DFT results

[DFT-LDA] AlB5Sb6 (Pm) (remark: doubtful: the gap is so narrow that the bands may be crossed or inverted): calculated Eg = 0.04 eV
[GGA-PBEsol] AgAl2Co (P4/mmm, #123): net spin moment = 0.13 μB per atom
[GGA-PBEsol] InO6Sc3 (R3, #146): volume = 11.9 Å3/atom
[GGA-PBE] AlNaTe2 (I4/mcm, #140), -1% biaxial strain in the (001) plane: CBM effective mass = 0.28 m₀
[PET-MAD-S 1.6 (machine-learned potential)] BeCGeTe (I212121, #24), +3% biaxial strain in the (010) plane: volume = 17.3 Å3/atom
[GGA-PBEsol] Bi3SbTe6, two-dimensional crystal: electron affinity = 4.41 eV
[GGA-PBEsol] PtTe2, two-dimensional crystal, +4% biaxial strain in its plane: calculated lowest direct bandgap = 0.657 eV
[r²SCAN] Cu2KO3Rb (R-3m, #166): volume = 23.9 Å3/atom
[rSCAN] AlGa2Mn (Fm-3m, #225) (remark: not the ground state): density of electronic states g(E) within roughly 0.2 eV on either side of the Fermi level = 0.415 states/eV per atom, average band velocity magnitude at EF = 8.506 10⁵ m/s, spin polarization around the Fermi energy = -38.70 %, largest local magnetic moment (spin contribution) = 3.957 μ_B
[GGA-PBEsol] BrFN2Ti2, two-dimensional crystal, +1% biaxial strain in its plane (remark: doubtful): electron affinity = 6.05 eV
[GGA-PBE] PdNi3Ge4 (Pm), +2% uniaxial strain along [010]: unit-cell parameter a = 5.467 Å, cell length b = 3.590 Å, lattice constant c = 5.932 Å, density = 8.175 g/cm³, mean nearest-neighbour (NN) spacing = 2.397 Å, minimum first-shell distance around Ni = 2.333 Å
[MACE-MPA-0+D3(BJ) (machine-learned potential)] BaCaO6Ti2 (Fm-3m, #225): polycrystalline longitudinal elastic wave velocity vl = 8.185 km/s, aggregate shear-wave velocity VS = 4.731 km/s, Debye temperature from elastic wave velocities = 678.5 K
[GGA-PBEsol] GeO8Sn3 (R-3, #148) (remark: without LO-TO splitting): highest Γ-point phonon frequency = 642 cm⁻¹
[PET-MAD-S 1.6 (machine-learned potential)] Ag5CuIn2 (Pmm2, #25): frequency of the lowest Γ-point optical mode (negative values denote imaginary frequencies) = 64.39 cm⁻¹
[HSE] hexagonal K3Sb: calculated lowest direct bandgap = 0.995 eV; vs experimental value: band gap 1.1 eV (hexagonal, n-type photocathode)
[r²SCAN] HfWO5 (Pmn21), +1% biaxial strain in the (100) plane: unit-cell parameter a = 3.812 Å, cell length b = 3.965 Å, lattice constant c = 13.34 Å, density = 7.287 g/cm³, mean nearest-neighbour (NN) spacing = 1.893 Å, minimum first-shell distance around Hf = 1.984 Å
[GGA-PBEsol] O9Sn2Sr3Zr (Cmmm, #65): volume = 13.7 Å3/atom
[DFT-LDA] O3RuSr (I4/mcm, #140), -1.2% uniaxial strain along [110]: mean transverse strain ε_trans = 0.397 %
[AM05] A-type La2O3: volume = 16.2 Å3/atom; vs experimental value: La2O3 (Ia-3): volume 18.62 Å³/atom (diffraction)
[GGA-PBEsol] Cr3GaMnSn (P4mm, #99): volume = 12.8 Å3/atom
[B3LYP+D3(BJ)] GaO3Sc (R32, #155): calculated Eg = 5.72 eV
[PET-OMat-S (machine-learned potential)] AlN2Sc (R-3m, #166), +2% biaxial strain in the (11-20) plane: frequency of the lowest Γ-point optical mode (negative values denote imaginary frequencies) = 173.0 cm⁻¹
[DFT-LDA] TaSi5C6 (P31m) (remark: doubtful: it includes the strain energy of another functional's geometry): formation energy = -0.05 eV atom⁻¹
[GGA-PBE] O6PbSrTi2 (P4/mmm, #123): volume = 12.4 Å3/atom
[DFT-LDA] Ag6InSn (P4/mmm, #123) (remark: doubtful: it includes the strain energy of another functional's geometry): formation energy = -0.02 eV atom⁻¹
[SevenNet-l3i5 (machine-learned potential)] Ga2Pt3Sn2 (Cm, #8): frequency of the lowest Γ-point optical mode (negative values denote imaginary frequencies) = 49.74 cm⁻¹
[PET-OMat-S (machine-learned potential)] As2SnZn (P3m1, #156): C44 = 19.63 GPa, VRH Poisson's ratio = 0.282, polycrystalline longitudinal elastic wave velocity vl = 3.988 km/s, aggregate shear-wave velocity VS = 2.197 km/s, Debye temperature from elastic wave velocities = 244.7 K; vs experimental value: As2SnZn (I-42d): transverse speed of sound 2.49 km/s, Debye temperature 271 K (from data near 4 K, thermal conductivity)
[LAK] BGa2N2Sb (P3m1, #156): density of electronic states g(E) within roughly 0.2 eV on either side of the Fermi level = 0.127 states/eV per atom
[r²SCAN] antifluorite Rb2Se, at 1 GPa: unit-cell parameter a = 7.900 Å, density = 3.367 g/cm³, mean nearest-neighbour (NN) spacing = 3.421 Å, minimum first-shell distance around Rb = 3.421 Å, largest Rb–ligand distance in the first coordination shell = 3.421 Å, volume change = -5.570 %; vs experimental value: Rb2Se (cubic, Fm-3m) at ambient pressure: a = 8.01 Å, density 3.16 g/cm³
[PET-OMat-S (machine-learned potential)] NbPtSi2 (P4/mmm, #123): formation energy = -0.46 eV atom⁻¹
[r²SCAN] AlCu2Ni (Fm-3m, #225): density of electronic states g(E) within roughly 0.2 eV on either side of the Fermi level = 0.391 states/eV per atom, average band velocity magnitude at EF = 8.321 10⁵ m/s
[r²SCAN] C2HfNb (P4/mmm, #123): volume = 11.8 Å3/atom